Simulation summary

crystal, symmetry, case, method, result, measured
TlAuS₂, "P2₁/c, #14", -, r2SCAN+rVV10, modulus of rigidity 11.9 GPa; elastic modulus (E) 31.5 GPa, -
Cs2Mn4SnTe3, Amm2, -, DFT-r2SCAN, ΔH_f -0.65 eV atom⁻¹, -
GdAu, Cmcm, -, DFT-r2SCAN, crystal density 12.02 g cm⁻³; ΔE vs. competing phases -82 meV per atom; E_coh 4.61 eV atom⁻¹; DOS at the Fermi level 0.62 per eV per atom, -
RbVF6, R-3, no spin, DFT-r2SCAN, ΔH_f -3.06 eV atom⁻¹, -
MgCu₄In, "F-43m, #216", -, DFT-PBE, crystal density 7.36 g cm⁻³; ΔE vs. competing phases -34 meV per atom; E_coh 3.10 eV atom⁻¹; DOS at the Fermi level 0.46 per eV per atom, -
K₆O(O₂)₂, "C2/m, #12", -, DFT-PBE, crystal density 2.29 g cm⁻³; ΔE vs. competing phases 7 meV per atom; E_coh 2.93 eV atom⁻¹, -
Fe₂O₃, "Cm, #8", -, r2SCAN+U, volume 11.1 Å³/atom, Fe2O3 (R-3c): volume = 10.06 Å³/atom (diffraction)
RbTlSe₂, "I4/mcm, #140", element: Rb, "r2SCAN+rVV10, harmonic", one-dimensional root-mean-square displacement of rubidium at 298 K from r2SCAN 0.154 Å, -
Rh2BeAl, Cmmm, -, DFT-r2SCAN, ΔH_f -0.93 eV atom⁻¹, -
Na₅TlGa₄, "I4₁/a, #88", -, DFT-r2SCAN, ΔH_f -0.11 eV atom⁻¹, -
Mg₂TaWN₅, "Cm, #8", -, DFT-r2SCAN, volume 11.3 Å³/atom, -
NaMoS₂, "P-1, #2", -, HSEsol, magnetization M 0.00 μ_B/atom, -